DFT results

* cubic TaAu12(310) surface (space group Im-3, #204): DFT (r2SCAN) electron work function 5.13 eV
* BaCuTeF (space group P4/nmm): hybrid DFT (HSE06) computed electronic band gap 1.94 eV [measured: band gap 2.3 eV]
* rhombohedral Mn2FeCo3Si2 (space group R3m, #160): DFT (r2SCAN) modulus of rigidity (G) 122 GPa, modulus of elasticity in tension 301 GPa
* tetragonal Na3Ba4CuTe4F4(111) surface (space group P-42m, #111): r2SCAN+rVV10 specific surface energy 0.54 J m-2
* tetragonal NdZnSbO (space group P4/nmm, #129): HSEsol heat of formation -1.82 eV/atom
* tetragonal Ba2AgInTe4 (space group I-42m, #121): DFT (r2SCAN) high-frequency dielectric constant ε_∞ (r2SCAN) 8.47
* monoclinic Lu2MgPtO6 (space group P21/c, #14): DFT (r2SCAN) net spin moment 0.00 μ_B/atom
* monoclinic Li3La4ZnSbO4Te3 (space group Cm, #8): DFT (r2SCAN) modulus of rigidity (G) 35 GPa, modulus of elasticity in tension 87 GPa
* rhombohedral Pd2Te3 (space group R-3m, #166): r2SCAN+rVV10 net spin moment 0.00 μ_B/atom
* tetragonal NaLiBe3O4 (space group I41/a, #88): DFT (r2SCAN) high-frequency dielectric constant ε_∞ (r2SCAN) 2.76
* Cr9Si2O15(CH3)2(BO3) (space group P-3): r2SCAN+U+rVV10 heat of formation -1.98 eV/atom
* MgBe2S3 (space group Cc): DFT (r2SCAN) modulus of rigidity (G) 43 GPa, modulus of elasticity in tension 110 GPa